formula  symmetry  case  functional  theoretical lowest direct bandgap [eV]  expt.
bismuth selenide  -  two-dimensional (2D) nanosheet, +3.2% biaxial strain in its plane  DFT-PBEsol  1.021  -
ordered MoS1.25Se0.75  #156  +1% biaxial strain in the (0001) plane  HSE06@PBE  1.280  -
B2SbAs  #115  -  DFT (LDA)  0.903  -
aluminum gallium oxide (AlGaO3)  #161  +2.4% biaxial strain in the (0001) plane  WC  3.708  AlGaO3 (alloy, R-3c): band gap 6.45 eV (film, XPS energy-loss onset)
CsNaSn2Cl6  P4/mmm  -  HSE06@PBE  1.054  -
YKSTe  #160  -  DFT (LDA)  2.022  -
InBN2  #115  +0.5% uniaxial strain along [110]  GW (G₀W₀@PBE)  1.417  -
ordered In0.5Ga0.5AlSe3  #6  +3% shear strain between [001] and [010]  PBE0@PBE  2.451  -
ordered SrTi0.5Zr0.5O3  #123  -  DFT (r2SCAN)  2.924  -
titanium platinum silicide (TiPtSi)  #216  -0.8% biaxial strain in the (001) plane  PBE0  3.331  -
ordered Ge0.125Si0.875  #215  -  GFN1-xTB (tight binding)  0.233  -
indium gallium phosphide (In2GaP3)  #44  +2.25% shear strain between [010] and [100]  HSE06@PBE  1.604  -
ordered Ga0.2Al0.8As  #160  -0.5% biaxial strain in the (11-20) plane  DFT-PBEsol  1.219  -
CuSbSe2O8  Pm  -  SCAN  0.661  -
calcium cadmium zinc oxide (CaCdZn2O4)  #38  +3% biaxial strain in the (010) plane  GW (G₀W₀@PBE)  1.510  -
FeSi-type ruthenium monosilicide  #198  -  DFT-PBE  0.323  band gap 0.31 eV (activated resistivity)
SnSi2O6  #5  -  r2SCAN+rVV10  4.241  -
ZrSe2  -  sheet  DFT-PBEsol  1.052  -
ordered In1.5Ga0.5O3  #146  -2.4% biaxial strain in the (0001) plane, other dimensions held  GW (G₀W₀@PBE)  3.236  -
magnesium sulfide  #156  +1% biaxial strain in the (0001) plane  HSE06@PBE  4.220  -
WSeTe  #156  -  hybrid DFT (HSE06)  1.096  -
Pd2Y2SiTe  #160  -  DFT-PBE  0.583  -
gamma-magnesium hydride  #60  -  hybrid DFT (HSE06)  4.892  -
ordered InGa0.5Al0.5O3  #8  -2% biaxial strain in the (001) plane  HSE06@PBE  3.527  -